Calculated properties

| compound | space group | system | method | remark | result | expt. |
|---|---|---|---|---|---|---|
| CuSi2YZn | #119 | - | GGA-PBEsol | - | V/N 15.9 A^3/atom | - |
| As3Ba4BiO10 | #1 | same cell size and shape as Ba4BiSb3O10 | GGA-PBEsol | without LO-TO splitting | highest optical phonon frequency at Γ 695 cm^-1 | - |
| AgAl3Ba2 | #166 | - | SevenNet-l3i5 (machine-learned potential) | - | wavenumber of the lowest-lying optical phonon at the Brillouin zone centre (negative if imaginary) -47.78 cm^-1 | - |
| AsAu2BBa | #107 | - | optB86b-vdW | - | DOS near EF (about ±0.2 eV) 0.313 states/eV per atom | - |
| calcite CaCO3 | R-3c | at 8 GPa | r²SCAN | - | V/N 11.3 A^3/atom | CaCO3 (R-3c) at ambient pressure: volume = 12.20 Å³/atom (diffraction) |
| CoNi2Pt2 | #107 | - | SevenNet-l3i5 (machine-learned potential) | - | wavenumber of the lowest-lying optical phonon at the Brillouin zone centre (negative if imaginary) 71.34 cm^-1 | - |
| AsF2O6PTi | #156 | - | HSE06+D3 | doubtful: the cell and its end members may not have kept one structure | alloy formation enthalpy from the P-3m1 parent compounds TiP2O6F2 and TiAs2O6F2 8.610 meV per atom | - |
| Ni2O6SbSc | #146 | -0.5% equibiaxial strain in (11-20) | HSE | not the ground state | out-of-plane strain normal to (11-20) 0.422 % | - |